First-principles data

compound  symmetry  system  experimental value  theory  remark  formation energy [eV/atom]
triclinic Si₅Ge₇N₁₆  P1, #1  -  -  revPBE  doubtful: it includes the strain energy of another functional's geometry  -0.39
orthorhombic Hf₂ZrTiO₈  Amm2, #38  -  -  PBEsol  -  -3.44
monoclinic Ge₂BiSb₃Se₈  Cm, #8  -  -  rev-vdW-DF2  -  -0.27
trigonal Sc₅SbSe₂Te₇  P3m1, #156  -  -  r2SCAN+D3(BJ)  -  -1.29
tetragonal GeBi₂Te₄  I4̄m2, #119  -  GeBi2Te4 (R-3m): formation enthalpy -114 kJ/mol  PBE  -  -0.06
rhombohedral GaBN₂  R3m, #160  -  -  LDA  doubtful: it includes the strain energy of another functional's geometry  -0.81
tetragonal Cu₂TlS₂  I4/mmm, #139  -  -  vdW-DF-cx  doubtful: it includes the strain energy of another functional's geometry  -0.39
MoP2  C2/m  -  -  PBEsol  -  -0.62
orthorhombic CoGaO₃  Cmcm, #63  -  -  PBE+U  -  -1.67
tetragonal Sr₃TiO₅  I4/mcm, #140  -  -  PBEsol  -  -2.99
orthorhombic CaAgO₂  Cmme, #67  -  -  r2SCAN+rVV10  doubtful: it includes the strain energy of another functional's geometry  -1.82
trigonal Ga₃PBiSb  P3m1, #156  -  -  PET-OMAD-S (machine-learned potential)  -  -0.07
orthorhombic GaTaSe₄  Cmmm, #65  -  -  PET-OMat-S (machine-learned potential)  -  -0.46
cotunnite-type barium dihydride  -  -  formation enthalpy -40.9 kcal/mol (298 K)  SevenNet-l3i5+D3(BJ) (machine-learned potential)  -  -0.56
orthorhombic CaPbZr₂O₆  Pmm2, #25  -  -  PBEsol  doubtful: it includes the strain energy of another functional's geometry  -2.90
hexagonal cesium monoantimonide (CsSb)  P6₃/mmc, #194  -  -  PBEsol  -  0.62
rhombohedral HgMgSeTe  R3m, #160  -  -  RPBE  -  -0.66
trigonal SiGe₅C₂  P3m1, #156  -  -  PET-OMat-S (machine-learned potential)  doubtful: it includes the strain energy of another functional's geometry  0.43
orthorhombic hafnium titanate (HfTiO₄)  Pmmm, #47  -  HfTiO4 (orthorhombic alpha-PbO2 type, disordered, Pbcn): formation enthalpy -2034 kJ/mol (powder, 298 K, oxide-melt solution calorimetry with tabulated oxide enthalpies)  LDA  doubtful: it includes the strain energy of another functional's geometry  -3.70
rhombohedral strontium zirconium oxide (SrZrO₃)  R3m, #160  -  SrZrO3 (orthorhombic perovskite, Pnma): formation enthalpy -1768 kJ/mol, or -3.664 eV/atom (powder, 298.15 K, emf third-law analysis combined with binary oxide data)  LAK  -  -3.61
monoclinic RuNi₃GeSi₃  Pm, #6  -  -  r2SCAN  doubtful: it includes the strain energy of another functional's geometry  -0.46
trigonal Pb₃HfZr₂Se₉  P3m1, #156  -  -  r2SCAN  -  -1.04
trigonal Ce₂S₂Te  P3̄m1, #164  -  -  PBE  -  -1.82
AgGaHf2O6  P4/mmm  -  -  PBE  doubtful: it includes the strain energy of another functional's geometry  -1.99
tetragonal Fe₂CoB  I4̄, #82  -  -  PBE  -  -0.21
trigonal ZrGeSn₂S₄Se₄  P3m1, #156  -  -  PET-OMat-S (machine-learned potential)  doubtful: it includes the strain energy of another functional's geometry  -0.56
SrCoNO2  P4/mmm  -  -  LDA  doubtful: it includes the strain energy of another functional's geometry  -1.62
cubic Ta₃SiC₄  P4̄3m, #215  -  -  r2SCAN  doubtful: it includes the strain energy of another functional's geometry  0.00
trigonal Sn₃PtSe₈  P3̄m1, #164  -  -  r2SCAN  doubtful: it includes the strain energy of another functional's geometry  -0.41
orthorhombic W₂ReO₉  Cmmm, #65  -  -  r2SCAN  doubtful: it includes the strain energy of another functional's geometry  -2.05
tetragonal La₂CoSiO₆  P4/mmm, #123  -  -  WC  doubtful: it includes the strain energy of another functional's geometry  -2.83
SnTiS₂Se₂  -  nanosheet  -  rSCAN  doubtful: it includes the strain energy of another functional's geometry  -0.86